First-principles data

With SG4, we obtain for BaBi (space group P6̄m2) an incompressibility of 28 GPa.
With HSE06 hybrid DFT, we obtain for Hg₃ZnS₄ (space group Amm2) (2 GPa) an atomic volume of 23.6 Å³/atom.
Calculations on Ti₃Ir₂NiAl₃ (space group P6̄2m) with r2SCAN+rVV10 yield an atomic volume of 14.6 Å³/atom.
With r2SCAN meta-GGA, we obtain for MgPtZn (space group Pm) an average DOS within approximately ±0.2 eV of the Fermi level of 0.287 states/eV per atom.
In the lab, CuGaSe2 (I-42d) shows a volume of 21.76 Å³/atom (293 K, diffraction). Calculations on CuGaSe₂ (space group P3m1) with OFR2 yield an atomic volume of 21.7 Å³/atom.
Calculations on Pt₅SiAs (space group P4/mmm) with DFT (PBEsol) yield a ΔEf of -0.26 eV per atom.
With DFT (PBEsol), we obtain for BeHgZn2S4 (space group R3m) (+1.5% uniaxial strain along [1-100]) an atomic volume of 19.4 Å³/atom.
With r2SCAN meta-GGA, we obtain for Mg₂LiNi (space group P4/mmm) an average DOS within approximately ±0.2 eV of the Fermi level of 0.558 states/eV per atom, a free-carrier plasma energy averaged over all directions of 5.791 eV, an ab-plane unscreened plasma frequency of 6.170 eV, a c-axis unscreened plasma energy of 4.946 eV, a direction-averaged resistivity scaling figure of merit (ρ0λ) of 9.653 10⁻¹⁶ Ω m² and an in-plane ρ0 × λ (⊥ c) of 9.321 10⁻¹⁶ Ω m².
With r2SCAN+D3(BJ)-ATM, we obtain for RbHS (space group P2₁/m) ((010) in-plane biaxial strain of -0.75%) an atomic volume of 25.7 Å³/atom.
With rVV10, we obtain for LaMnSi (space group P4/nmm) an atomic volume of 20.9 Å³/atom.
Calculations on CaAlIn (space group I4/mmm) with PET-OMat-S (machine-learned potential) yield an atomic volume of 25.8 Å³/atom.
Calculations on TiO₂-II (space group Pbcn) (+2.4% strain applied along the [010] axis) with r2SCAN meta-GGA yield a first-shell Ti bond distance (max.) of 2.127 Å and a mean strain normal to the load axis of -0.693 %.